When the (11-20) surface of Ba2MgAu (R3m) (19.0 Å film) is calculated with r2SCAN+SOC, the vacuum work function is 2.66 eV.
We ran PET-OMat-S (machine-learned potential) on the (110) surface of Cs2RbGaF6 (Fm-3m, cubic) (thickness t = 6.5 Å) and found that its γ_surf is 0.28 J/m2.
We ran r2SCAN+D4 on CsAuTeSe2 (C2/c, monoclinic) (remark: doubtful: it includes the strain energy of another functional's geometry) and found that its formation enthalpy is -0.54 eV atom⁻¹.
When the (100) surface of AgCuAl (I4mm, tetragonal) (thickness t = 7.8 Å) is calculated with r2SCAN+D3(BJ), the average DOS within approximately ±0.2 eV of the Fermi level is 0.298 states/eV per atom.
We ran MS-B86bl on the (010) surface of CaH2F4 (Fddd) (12.6 Å film) (remark: doubtful: it includes the strain energy of another functional's geometry) and found that its γ_surf is 0.24 J/m2.
When a substitutional Hf impurity at the Zr site (Hf_Zr) (site 5 of 7) in Zr7TaC4N4 (Pm, monoclinic) (dopant: Hf, 7.14%) is calculated with r2SCAN meta-GGA, the average DOS within approximately ±0.4 eV of the Fermi level is 0.289 states/eV per atom.
We ran HSE06 hybrid DFT on a substitutional Zn impurity at the Pt site (Zn_Pt) in Mg6PtIn2 (P31m, trigonal) (1 in every 6 substituted) and found that its energy of substitution is 2.01 eV.
When the (001) surface of B1 yttrium monoselenide (thickness t = 14.2 Å) is calculated with r2SCAN meta-GGA, the average distance from each atom to its closest neighbor is 2.843 Å, the film thickness t from the outermost nuclear positions is 12.22 Å and the shortest interatomic distance d_min is 2.773 Å.
When Au substituting for Pd in SrCa2Pd2 (P4/mbm) (1 in 12) is calculated with PET-OMat-S (machine-learned potential), the energy of substitution is -0.35 eV.
When ScCoFeGe2 (I-4m2, tetragonal) is calculated with GGA-PBEsol, the cell length a is 3.856 Å, the unit cell dimension c is 9.725 Å, the density is 7.004 g/cm^3, the average distance from each atom to its closest neighbor is 2.417 Å and the shortest interatomic distance d_min is 2.274 Å.
We ran SCAN+rVV10 on Hg substituting for Zn in HfTiZn2 (Fm-3m) (1 in 16) and found that its average DOS within approximately ±0.4 eV of the Fermi level is 0.581 states/eV per atom.
We ran TM on the (110) surface of RhPtCu4 (P4/mmm, tetragonal) (thickness t = 7.7 Å) and found that its vacuum work function is 5.02 eV.
When a substitutional Zr impurity at the Sn site (Zr_Sn) in zeta′-Au5Sn (1 in every 4 substituted) is calculated with PET-OMat-S (machine-learned potential), the energy of substitution is -1.63 eV.
When the (10-10) surface of Ta2Nb (P-3m1) (16.1 Å film) is calculated with WC, the vacuum work function is 4.00 eV.
When ZnIn5As5Sb (Fmm2, orthorhombic) (mid pair) is calculated with DFT-LDA, the calculated highest occupied to lowest unoccupied eigenvalue gap is 0.000 eV.
Experimentally, RbH (Fm-3m) has a band gap of 4.91 eV (powder, optical transmission). When CsCl-type rubidium hydride is calculated with HSE06 hybrid DFT, the calculated max. energy gap near E_F is 3.269 eV and the calculated highest occupied to lowest unoccupied eigenvalue gap is 3.269 eV.
We ran sX-LDA on a (100) film of Cd3Zn2S5 (about 8 Å thick ({110} on the underlying cubic axes), with Te for the outermost S) and found that its CBM depth below vacuum is 3.80 eV.
When the (110) surface of Mg2Rh (I4/mmm, tetragonal) (thickness t = 8.9 Å) is calculated with v2-sregTM, the vacuum work function is 4.11 eV.
When Al8Si (I4/mmm) is calculated with HSE06 hybrid DFT, the average DOS within approximately ±0.4 eV of the Fermi level is 0.366 states/eV per atom.
We ran GGA-PBEsol on a substitutional Li impurity at the Pd site (Li_Pd) (10-fold site) in Ca2Pd6Sb (C2/m, monoclinic) (1 in every 24 substituted) and found that its energy of substitution is 0.00 eV.
We ran revTPSS on the (110) surface of SrPo (Fm-3m) (11.9 Å film) and found that its ionisation energy is 3.91 eV.
When a neutral In vacancy in Ni6In2C (Fm-3m) (36-atom cell, from the pure elements) is calculated with PET-OMat-S (machine-learned potential), the E_f is 1.85 eV.
Measurements on GeS0.25Se0.75 (alloy, Pnma) find a band gap of 1.27 eV (nanostructure, diffuse reflectance). We ran HSE06 hybrid DFT on a sheet of Ge4SSe3 (P21/m) (3 layers) and found that its calculated bandgap is 1.67 eV.
When the (001) surface of Pd8AuSn2 (Immm, orthorhombic) (thickness t = 17.9 Å) is calculated with GGA-PBEsol, the γ_surf is 1.63 J/m2.